Simulation summary

1. Ca2Sb2O7 (Imma): DFT-HSE06 computed smallest direct band-gap energy Eg,dir 4.16 eV
2. Bi2PrO4Br (P4/mmm, tetragonal): DFT-HSE06 (remark: 4f levels left out) computed smallest direct band-gap energy Eg,dir 2.88 eV, computed SOC-corrected band gap 1.97 eV
3. FeTiTe (F-43m): DFT-HSE06 computed smallest direct band-gap energy Eg,dir 2.64 eV, computed SOC-corrected band gap 2.02 eV
4. CsNd2Ag3Te5 (Cmcm): DFT-HSE06 (remark: 4f levels left out) computed smallest direct band-gap energy Eg,dir 1.73 eV, computed SOC-corrected band gap 1.35 eV
5. Ca3Tl2O6 (Pbam, orthorhombic): DFT-HSE06 computed smallest direct band-gap energy Eg,dir 1.80 eV
6. defect chalcopyrite cadmium gallium telluride: DFT-HSE06 computed smallest direct band-gap energy Eg,dir 2.02 eV, computed SOC-corrected band gap 1.71 eV
7. B-phase vanadium(IV) oxide: r²SCANh computed smallest direct band-gap energy Eg,dir 0.85 eV, mass density 4.08 g/cm^3, signed distance to the hull of all other phases (positive above) 7 meV/atom [lab value: density 4.05 g/cm³ (VO2(B))]
8. Ca2Si5N8 (Cc, monoclinic): DFT-HSE06 computed smallest direct band-gap energy Eg,dir 4.88 eV
9. In2Te2S (Imm2, orthorhombic): DFT-HSE06 computed smallest direct band-gap energy Eg,dir 1.82 eV, computed SOC-corrected band gap 1.63 eV
10. CdHg4Te5 (I-4m2, tetragonal): DFT-HSE06 computed smallest direct band-gap energy Eg,dir 0.23 eV, computed SOC-corrected band gap 0.00 eV [lab value: Hg0.8Cd0.2Te (alloy, F-43m): band gap 0.16 eV (298 K, optical absorption)]
11. Al5As3S3 (Cm, monoclinic): DFT-HSE06 computed smallest direct band-gap energy Eg,dir 2.39 eV, computed SOC-corrected band gap 2.39 eV
12. SnAl2O5 (Cmcm, orthorhombic): PBE0 computed smallest direct band-gap energy Eg,dir 6.06 eV, computed SOC-corrected band gap 5.94 eV, mass density 4.81 g/cm^3, signed distance to the hull of all other phases (positive above) 87 meV/atom
13. GdCrTeO6 (P-31c): DFT-HSE06 computed smallest direct band-gap energy Eg,dir 4.51 eV
14. barium gallate (P63, hexagonal): DFT-HSE06 computed smallest direct band-gap energy Eg,dir 4.84 eV, computed SOC-corrected band gap 4.83 eV
15. MoAl2O6 (P42/mnm, tetragonal): DFT-HSE06 computed smallest direct band-gap energy Eg,dir 2.34 eV, mass density 4.77 g/cm^3, signed distance to the hull of all other phases (positive above) 107 meV/atom
16. molybdenum sulfoselenide (P-3m1, trigonal): DFT-HSE06 computed smallest direct band-gap energy Eg,dir 1.99 eV, computed SOC-corrected band gap 1.29 eV [lab value: MoSeS (P3m1): band gap 1.96 eV (film, 1 layer, 13 K, scanning tunnelling spectroscopy)]
17. Ti5HfZn4O16 (Cm, monoclinic): r²SCANh computed smallest direct band-gap energy Eg,dir 3.75 eV, computed SOC-corrected band gap 3.68 eV, mass density 5.39 g/cm^3, signed distance to the hull of all other phases (positive above) 71 meV/atom
18. Ca3Tl2Cl8 (C2/m, monoclinic): DFT-HSE06 computed smallest direct band-gap energy Eg,dir 5.70 eV, computed SOC-corrected band gap 5.29 eV
19. CuBe2GaTe4 (I-4): DFT-HSE06 computed smallest direct band-gap energy Eg,dir 1.82 eV, computed SOC-corrected band gap 1.36 eV, mass density 5.54 g/cm^3, signed distance to the hull of all other phases (positive above) 14 meV/atom
20. CsBe4B3O9 (Pnma, orthorhombic): DFT-HSE06 computed smallest direct band-gap energy Eg,dir 7.25 eV, computed SOC-corrected band gap 7.23 eV
21. epsilon-indium(II) selenide: DFT-HSE06 computed smallest direct band-gap energy Eg,dir 1.15 eV [lab value: band gap 1.31 eV (4 K, near-band-edge photoluminescence peak)]
22. Zn4NaAs3 (R-3m, rhombohedral): DFT-r2SCAN computed smallest direct band-gap energy Eg,dir 0.46 eV
23. WLuO4 (Cmmm, orthorhombic): r²SCAN+U computed smallest direct band-gap energy Eg,dir 2.51 eV
24. AlCaNaSi2O7 (P21, monoclinic): DFT-HSE06 computed smallest direct band-gap energy Eg,dir 6.74 eV
25. Hg5Br2 (C2/c, monoclinic): DFT-HSE06 computed smallest direct band-gap energy Eg,dir 0.98 eV, computed SOC-corrected band gap 1.07 eV
26. Ba3SbBO3 (P63/mmc, hexagonal): DFT-HSE06 computed smallest direct band-gap energy Eg,dir 2.44 eV
27. SnZnLi2Te4 (I-42m, tetragonal): DFT-HSE06 computed smallest direct band-gap energy Eg,dir 1.39 eV, computed SOC-corrected band gap 1.06 eV
28. Hf8Sn(CN2)3N10 (P-3m1): r²SCANh computed smallest direct band-gap energy Eg,dir 2.68 eV, computed SOC-corrected band gap 2.61 eV, mass density 8.27 g/cm^3, signed distance to the hull of all other phases (positive above) 174 meV/atom
29. Y2CaGe4O12 (P4/nbm, tetragonal): DFT-HSE06 computed smallest direct band-gap energy Eg,dir 5.32 eV, computed SOC-corrected band gap 5.29 eV, mass density 4.53 g/cm^3, signed distance to the hull of all other phases (positive above) 26 meV/atom
30. SrGd2BeO5 (Pna21): DFT-HSE06 computed smallest direct band-gap energy Eg,dir 5.56 eV
31. ScCuSeS (C2/m, monoclinic): DFT-HSE06 computed smallest direct band-gap energy Eg,dir 1.73 eV, computed SOC-corrected band gap 1.58 eV
32. WPb2O5 (C2/m, monoclinic): DFT-HSE06 computed smallest direct band-gap energy Eg,dir 4.24 eV [lab value: WPb2O5 (C2/c): band gap 3.4 eV (powder, UV/Vis reflectance edge)]